Simulation summary

optB88-vdW run on hexagonal N2 Ru1 W1 [P6₃/mmc, #194] finished: calculated bandgap = 0.00 eV
optB88-vdW run on tetragonal AgI [P4/nmm] finished: average volume per atom = 31.7 Å3/atom [lab value: AgI (P6mm): volume = 34.45 Å³/atom (diffraction)]
LAK run on tetragonal Ag1 Au1 Cu1 [I4mm, #107] (remark: doubtful) finished: average electron speed at the Fermi level = 10.96 10⁵ m/s
LDA run on hexagonal Mo2 S8 Ti1 W1 [P-6m2, #187] (remark: doubtful: it includes the strain energy of another functional's geometry) finished: formation energy from the elements = -1.12 eV per atom